Simulation summary

We ran SevenNet-0 (machine-learned potential) on B2 MgAg [Pm-3m] and found that its cell volume per atom is 19 Å3/atom. In experiments on it, the volume is 18.16 Å³/atom (diffraction).
When Ge$_2$BiSb$_3$Te$_8$ [Cm] (ε_[010] = +1.5%, uniaxial) is calculated with SevenNet-l3i5 (machine-learned potential), the cell volume per atom is 31 Å3/atom.
When intermetallic MnCoNi$_6$ [R$\bar{3}$m] is calculated with GGA-PBEsol, the cell volume per atom is 11 Å3/atom.
When niobium tungsten molybdenum silicide (NbWMoSi$_6$) [Fmm2] (-0.8% isotropic strain within the (001) plane) is calculated with PET-MAD-S 1.6 (machine-learned potential), the cell volume per atom is 13 Å3/atom.
When magnesium cadmium zinc oxide (MgCdZnO$_3$) [Cm] is calculated with SevenNet-l3i5 (machine-learned potential), the cell volume per atom is 14 Å3/atom.
When D022 Mn3Ga [I4/mmm] is calculated with PET-OMat-S (machine-learned potential), the cell volume per atom is 12 Å3/atom.
When indium aluminum nitride (In$_5$AlN$_6$) [Cm] (ε_[100] = +2.25%, uniaxial) is calculated with PET-OMAD-S (machine-learned potential), the cell volume per atom is 15 Å3/atom.
When Ti$_3$HfCP$_3$ [R3m] is calculated with GGA-PBE, the cell volume per atom is 15 Å3/atom.
When HfSSe [P3m1] is calculated with PBE+D3(BJ), the cell volume per atom is 23 Å3/atom.
When TiSiC$_2$ [P6$_3$mc] is calculated with LDA, the cell volume per atom is 11 Å3/atom.
When Ga$_2$SeS [P$\bar{6}$m2] is calculated with PET-MAD-S 1.6+D3(BJ) (machine-learned potential), the cell volume per atom is 23 Å3/atom.
When intermetallic TiTaAl$_4$ [Imma] (ε_[010] = -1.5%, uniaxial) is calculated with GGA-PBEsol, the cell volume per atom is 16 Å3/atom.
We ran r2SCAN+D3(BJ)+SOC on rock-salt AgBr [Fm-3m] (started as rocksalt) and found that its cell volume per atom is 24 Å3/atom. In the lab, it shows a volume of 24.07 Å³/atom (diffraction).
We ran GGA-PBEsol on yttrium gallium aluminum nitride (YGa$_2$AlN$_4$) [Pm] (ε_[100] = -0.8%, uniaxial) and found that its cell volume per atom is 13 Å3/atom.
We ran PBE+D3 on CdHgPF [P$\bar{6}$m2] and found that its cell volume per atom is 22 Å3/atom.
We ran GGA-PBEsol on yttrium orthoaluminate [Cm] and found that its cell volume per atom is 12 Å3/atom. In the lab, YAlO3 (P63/mmc) shows a volume of 12.34 Å³/atom (diffraction).
We ran SevenNet-l3i5 (machine-learned potential) on Heusler Co2MnGa [Fm-3m] (+4.5% uniaxial strain along [110]) and found that its cell volume per atom is 12 Å3/atom.
We ran PET-OMat-S (machine-learned potential) on silver lithium copper sulfide (AgLiCuS$_2$) [I$\bar{4}$m2] and found that its cell volume per atom is 17 Å3/atom.
We ran GGA-PBEsol on nickel magnesium germanide (Ni$_4$MgGe) [P$\bar{6}$m2] (pressurized to 15 GPa) and found that its cell volume per atom is 11 Å3/atom.
We ran r2SCAN+D3(BJ) on ScB$_3$N$_4$ [C2/m] and found that its cell volume per atom is 10 Å3/atom.
When Zn$_4$Te$_2$SSe [C2] (atomic ordering with Amm2 symmetry) is calculated with Stillinger-Weber (force field), the cell volume per atom is 25 Å3/atom.
When B$_4$PAs$_2$Sb [R3m] is calculated with PET-MAD-S 1.6 (machine-learned potential), the cell volume per atom is 14 Å3/atom.
When RuO2 [Pa-3] (at 3 GPa) is calculated with PET-OMat-S (machine-learned potential), the cell volume per atom is 10 Å3/atom. Experimentally, RuO2 (P42/mnm) at ambient pressure has a volume of 10.45 Å³/atom (diffraction).
When Fe2GeO [Cmmm] is calculated with GGA-PBE, the cell volume per atom is 13 Å3/atom.
When intermetallic MoRu$_2$Al [Fm$\bar{3}$m] is calculated with r²SCAN, the cell volume per atom is 14 Å3/atom.
When Ag3CuI4 [P-43m] (+2.4% biaxial strain in the (110) plane) is calculated with MACE-MPA-0 (machine-learned potential), the cell volume per atom is 35 Å3/atom.
We ran GGA-PBE on MgGePBi [R3m] (ε_[1$\bar{1}$00] = +1.6%, uniaxial) and found that its cell volume per atom is 27 Å3/atom.
When thulium nickel carbide (Tm$_4$Ni$_2$C$_5$) [Pmm2] is calculated with GGA-PBE, the cell volume per atom is 14 Å3/atom.
When TeSe3 [P4/mmm] is calculated with MACE-MPA-0 (machine-learned potential), the cell volume per atom is 26 Å3/atom.
When GeSi$_2$ [Cm] (-0.75% isotropic strain within the (001) plane) is calculated with Tersoff (force field), the cell volume per atom is 21 Å3/atom.
We ran GGA-PBEsol on SnGe2Si2 [R3m] (at 4 GPa) and found that its cell volume per atom is 23 Å3/atom.
We ran r²SCAN on Mg5HgS6 [P3m1] and found that its cell volume per atom is 23 Å3/atom.